We ran vdW-DF3-opt2 on cubic Co3O4 (Fd-3m) and found that its V/N is 9 Å^3/atom. Measurements on it find a volume of 9.37 Å³/atom (diffraction).
We ran DFT-PBE on bismutocolumbite (BiNbO4) and found that its V/N is 14 Å^3/atom. In experiments on it, the volume is 13.83 Å³/atom (diffraction).